{"compound": "L12 Pd3Ti", "system": "ε_biax = +1.5% in the (111) plane", "method": "AM05", "average volume per atom [Å³/atom]": 14.7, "measured": "unstrained Pd3Ti (Pm-3m): volume 13.94 Å³/atom (diffraction)"}
{"compound": "Al5PAs2Sb2", "space_group": "Imm2", "method": "PBEsol", "average volume per atom [Å³/atom]": 24.6}
{"compound": "TiHfCSb", "space_group": "#186", "method": "BEEF-vdW", "average volume per atom [Å³/atom]": 16.3}
{"compound": "NbWTiC3", "space_group": "#156", "method": "HSE06", "average volume per atom [Å³/atom]": 10.4}
{"compound": "Ir2Cd3", "space_group": "P-3m1", "method": "vdW-DF-C09", "average volume per atom [Å³/atom]": 19.0}
{"compound": "GdCuO2", "space_group": "P63/mmc", "system": "-3% biaxial strain in the (0001) plane", "method": "PBEsol", "average volume per atom [Å³/atom]": 15.1}
{"compound": "PbBa2F6", "space_group": "#71", "method": "PBEsol", "average volume per atom [Å³/atom]": 18.5}
{"compound": "SnZnCu2SeSTe2", "space_group": "#8", "method": "HSE06", "average volume per atom [Å³/atom]": 25.2}
{"compound": "GeSi2", "space_group": "#119", "method": "PBEsol", "average volume per atom [Å³/atom]": 20.8}
{"compound": "ZrGeO4", "space_group": "I41/a", "system": "+0.75% biaxial strain in the (001) plane", "method": "PET-MAD-S 1.6 (machine-learned potential)", "average volume per atom [Å³/atom]": 10.6, "measured": "unstrained ZrGeO4 (I41/a): volume 10.41 Å³/atom (diffraction)"}
{"compound": "PtO2F", "space_group": "#20", "method": "PBEsol", "remark": "doubtful: two programs disagree under PBEsol", "average volume per atom [Å³/atom]": 13.6}
{"compound": "cubic Laves phase Cr2Ti", "system": "uniaxial strain ∥ [111]: -0.5%", "method": "PET-OMat-S (machine-learned potential)", "average volume per atom [Å³/atom]": 13.4, "measured": "unstrained Cr2Ti (P63/mmc): volume 14.05 Å³/atom (diffraction)"}
{"compound": "Co3SnGe2", "space_group": "#191", "method": "HSE06", "average volume per atom [Å³/atom]": 14.1}
{"compound": "chalcopyrite GaCuSe2", "space_group": "#122", "system": "at 0.5 GPa", "method": "PBEsol", "average volume per atom [Å³/atom]": 21.4, "measured": "GaCuSe2 (I-42d) at ambient pressure: volume 21.76 Å³/atom (293 K, diffraction)"}
{"compound": "AlBN2", "space_group": "#160", "system": "ε_biax = +1% in the (0001) plane", "method": "PBEsol", "average volume per atom [Å³/atom]": 8.3}
{"compound": "TiZrHfBa3O9", "space_group": "#156", "method": "PBEsol", "average volume per atom [Å³/atom]": 13.8}
{"compound": "Al3Ta4", "space_group": "#191", "method": "PBEsol", "average volume per atom [Å³/atom]": 16.3}
{"compound": "Ga3Pd2", "space_group": "#164", "method": "r2SCAN", "average volume per atom [Å³/atom]": 16.2}
{"compound": "Al3AuSc2", "space_group": "#25", "method": "r2SCAN", "average volume per atom [Å³/atom]": 18.4}
{"compound": "NiAuIrTa", "space_group": "#119", "method": "BEEF-vdW", "average volume per atom [Å³/atom]": 15.2}
{"compound": "In4BAs5", "space_group": "#160", "method": "PBEsol", "average volume per atom [Å³/atom]": 25.3}
{"compound": "ScRbO2", "space_group": "#194", "system": "at 1.5 GPa", "method": "PET-OMAD-S (machine-learned potential)", "average volume per atom [Å³/atom]": 14.1, "measured": "ScRbO2 (P63/mmc) at ambient pressure: volume 14.63 Å³/atom (diffraction)"}
{"compound": "AlAgPtCu", "space_group": "#216", "method": "TM", "average volume per atom [Å³/atom]": 14.4}
{"compound": "CoAu3", "space_group": "P4/mmm", "method": "EAM (force field)", "remark": "not the ground state", "average volume per atom [Å³/atom]": 15.5}